Tl4MgLi3 in P-4m2, #115 by DFT (r2SCAN) => ρ_calc 7.793 g/cm3, mean distance to the closest neighbouring atom 3.020 angstrom, lattice constant a 5.509 angstrom, c 6.057 angstrom, average Tl-site bond length (10 nearest neighbors) 3.120 angstrom
IrPd2AgO6 in R3 by DFT (r2SCAN) => ρ_calc 8.592 g/cm3, mean distance to the closest neighbouring atom 2.016 angstrom, lattice constant a 5.283 angstrom, c 14.61 angstrom, mean distance between the Pd site and its first-shell neighbors 2.064 angstrom
InPt7 in Fm-3m, #225 by DFT (r2SCAN) => ρ_calc 19.56 g/cm3, mean distance to the closest neighbouring atom 2.811 angstrom, lattice constant a 7.952 angstrom, average Pt-site bond length (12 nearest neighbors) 2.811 angstrom
B2 ZnLu in Pm-3m, #221 by DFT (PBEsol) => ρ_calc 9.850 g/cm3, mean distance to the closest neighbouring atom 2.975 angstrom, lattice constant a 3.435 angstrom, average Lu-site bond length (8 nearest neighbors) 2.975 angstrom; vs measured: a = 3.491 Å (diffraction)
TiIn2Te3 in P21/m, #11 by r²SCAN+rVV10 => ρ_calc 6.296 g/cm3, mean distance to the closest neighbouring atom 2.912 angstrom, lattice constant a 7.940 angstrom, b-axis length 4.075 angstrom, c 10.80 angstrom, conventional unit cell angle β 94.64 degrees
HfZnCdSe4 in I-4, #82 by hybrid DFT (HSE06) => ρ_calc 5.595 g/cm3, mean distance to the closest neighbouring atom 2.510 angstrom, lattice constant a 5.914 angstrom, c 11.41 angstrom, average Hf-site bond length (4 nearest neighbors) 2.515 angstrom
ordered GaTe0.25Se0.5S0.25 in P3m1, #156 by r²SCAN+D3(BJ) => ρ_calc 4.921 g/cm3, mean distance to the closest neighbouring atom 2.449 angstrom, lattice constant a 3.795 angstrom, c 16.14 angstrom, average Ga-site bond length (4 nearest neighbors) 2.468 angstrom
Ga4AuPdZr2 in Amm2, #38 by DFT (r2SCAN) => ρ_calc 9.245 g/cm3, mean distance to the closest neighbouring atom 2.619 angstrom, lattice constant a 6.422 angstrom, b-axis length 4.204 angstrom, c 10.18 angstrom, average Zr-site bond length (17 nearest neighbors) 3.176 angstrom
Sr2BaO3 in C2/c, #15 by hybrid DFT (HSE06) => ρ_calc 5.407 g/cm3, mean distance to the closest neighbouring atom 2.573 angstrom, lattice constant a 6.486 angstrom, b-axis length 11.22 angstrom, c 6.454 angstrom, conventional unit cell angle β 109.4 degrees
C5H5ClIP in P21/m, #11 by r²SCAN+D3(BJ) => ρ_calc 2.051 g/cm3, mean distance to the closest neighbouring atom 1.297 angstrom, lattice constant a 7.808 angstrom, b-axis length 6.450 angstrom, c 8.428 angstrom, conventional unit cell angle β 99.68 degrees
BaMgSbH in P4/nmm by hybrid DFT (HSE06) => ρ_calc 4.605 g/cm3, mean distance to the closest neighbouring atom 2.782 angstrom, lattice constant a 4.645 angstrom, c 9.506 angstrom, average Sb-site bond length (4 nearest neighbors) 2.889 angstrom
WV3Si2C6 in P3m1, #156, P3m1 order with 8% unlike pairs by DFT (PBEsol) => ρ_calc 5.752 g/cm3, mean distance to the closest neighbouring atom 1.915 angstrom, lattice constant a 3.109 angstrom, c 32.06 angstrom
WAgLiO4 in I-4, #82 by DFT (PBEsol) => ρ_calc 5.527 g/cm3, mean distance to the closest neighbouring atom 1.891 angstrom, lattice constant a 5.041 angstrom, c 8.574 angstrom, average W-site bond length (4 nearest neighbors) 1.797 angstrom
CoGe4 in P3121 by DFT (r2SCAN) => ρ_calc 7.181 g/cm3, mean distance to the closest neighbouring atom 2.442 angstrom, lattice constant a 6.055 angstrom, c 7.634 angstrom, average Co-site bond length (8 nearest neighbors) 2.456 angstrom
Pd5Hf3 in P4/mmm, #123 by DFT (r2SCAN) => ρ_calc 12.96 g/cm3, mean distance to the closest neighbouring atom 2.772 angstrom, lattice constant a 3.418 angstrom, c 11.71 angstrom, average Hf-site bond length (14 nearest neighbors) 3.015 angstrom
BiMgTlI6 in P312, #149 by DFT (PBEsol) => ρ_calc 5.308 g/cm3, mean distance to the closest neighbouring atom 2.985 angstrom, lattice constant a 7.642 angstrom, c 7.418 angstrom, average Tl-site bond length (6 nearest neighbors) 3.419 angstrom
Cu2BaSi in Pmmn, #59 by DFT (r2SCAN) => ρ_calc 5.750 g/cm3, mean distance to the closest neighbouring atom 2.615 angstrom, lattice constant a 4.198 angstrom, b-axis length 6.625 angstrom, c 6.075 angstrom, average Cu-site bond length (6 nearest neighbors) 2.459 angstrom
Al2AuCo2IrMn2 in Imma, #74 by DFT (PBEsol) => ρ_calc 10.69 g/cm3, mean distance to the closest neighbouring atom 2.532 angstrom, lattice constant a 5.948 angstrom, b-axis length 12.12 angstrom, c 5.782 angstrom, average Au-site bond length (8 nearest neighbors) 2.601 angstrom
TaLu2YO7 in Cmcm, #63 by DFT (r2SCAN) => ρ_calc 8.607 g/cm3, mean distance to the closest neighbouring atom 2.078 angstrom, lattice constant a 7.354 angstrom, b-axis length 10.37 angstrom, c 7.408 angstrom, average Y-site bond length (8 nearest neighbors) 2.459 angstrom
CdCu2Sr2Ge3 in Amm2, #38 by DFT (r2SCAN) => ρ_calc 6.035 g/cm3, mean distance to the closest neighbouring atom 2.698 angstrom, lattice constant a 4.448 angstrom, b-axis length 4.328 angstrom, c 18.08 angstrom, average Cd-site bond length (3 nearest neighbors) 2.660 angstrom
RhIr3CaBa in R-3m, #166 by DFT (r2SCAN) => ρ_calc 12.40 g/cm3, mean distance to the closest neighbouring atom 2.859 angstrom, lattice constant a 5.389 angstrom, c 27.38 angstrom, average Ba-site bond length (16 nearest neighbors) 3.240 angstrom
Co4Mn3Ge in P4/mmm, #123 by DFT (r2SCAN) => ρ_calc 8.470 g/cm3, mean distance to the closest neighbouring atom 2.461 angstrom
Al3GaIn3P7 in R3m, #160 by hybrid DFT (HSE06) => ρ_calc 3.739 g/cm3, mean distance to the closest neighbouring atom 2.409 angstrom, lattice constant a 3.994 angstrom, c 68.66 angstrom, average P-site bond length (4 nearest neighbors) 2.449 angstrom
IrTaP in Pnma, #62 by DFT (r2SCAN) => ρ_calc 15.53 g/cm3, mean distance to the closest neighbouring atom 2.358 angstrom, lattice constant a 6.065 angstrom, b-axis length 3.952 angstrom, c 7.212 angstrom, average Ir-site bond length (4 nearest neighbors) 2.426 angstrom
Mn2Fe3Pd2Ni3 in P4/mmm by DFT (PBEsol) => ρ_calc 9.119 g/cm3, mean distance to the closest neighbouring atom 2.514 angstrom, lattice constant a 2.630 angstrom, c 17.54 angstrom, average Pd-site bond length (12 nearest neighbors) 2.654 angstrom
Ni7ScZr in Cm, #8 by DFT (r2SCAN) => ρ_calc 8.035 g/cm3, mean distance to the closest neighbouring atom 2.443 angstrom, lattice constant a 4.647 angstrom, b-axis length 8.125 angstrom, c 6.216 angstrom, conventional unit cell angle β 105.5 degrees
Al6N2P3As in Cm, #8 by DFT (r2SCAN) => ρ_calc 2.955 g/cm3, mean distance to the closest neighbouring atom 2.101 angstrom, lattice constant a 6.243 angstrom, b-axis length 10.84 angstrom, c 6.280 angstrom, conventional unit cell angle β 109.0 degrees
Hf5PbC3Ge3 in P3m1, #156 by DFT (r2SCAN) => ρ_calc 9.293 g/cm3, mean distance to the closest neighbouring atom 2.347 angstrom, lattice constant a 3.440 angstrom, c 23.60 angstrom, mean distance between the Hf site and its first-shell neighbors 2.116 angstrom
C18H10F2N2Te4 in P-1 by r²SCAN+D3(BJ) => ρ_calc 2.973 g/cm3, mean distance to the closest neighbouring atom 1.287 angstrom, lattice constant a 4.433 angstrom, b-axis length 7.781 angstrom, c 13.47 angstrom, mean distance between the Te site and its first-shell neighbors 2.117 angstrom
Cr5Fe in Cmmm by DFT (PBEsol) => ρ_calc 7.906 g/cm3, mean distance to the closest neighbouring atom 2.419 angstrom, lattice constant a 3.963 angstrom, b-axis length 11.85 angstrom, c 2.824 angstrom, average Fe-site bond length (14 nearest neighbors) 2.589 angstrom
Pt3Fe4Mn in Pmm2, #25 by DFT (PBEsol) (remark: not the ground state; doubtful) => ρ_calc 14.01 g/cm3, mean distance to the closest neighbouring atom 2.527 angstrom, lattice constant a 2.660 angstrom, b-axis length 8.455 angstrom, c 4.554 angstrom, average Pt-site bond length (12 nearest neighbors) 2.647 angstrom
MoMgBa2O6 in Fm-3m, #225 by hybrid DFT (HSE06) => ρ_calc 6.198 g/cm3, mean distance to the closest neighbouring atom 2.124 angstrom, lattice constant a 8.073 angstrom, average Mg-site bond length (6 nearest neighbors) 2.121 angstrom; vs measured: a = 8.084 Å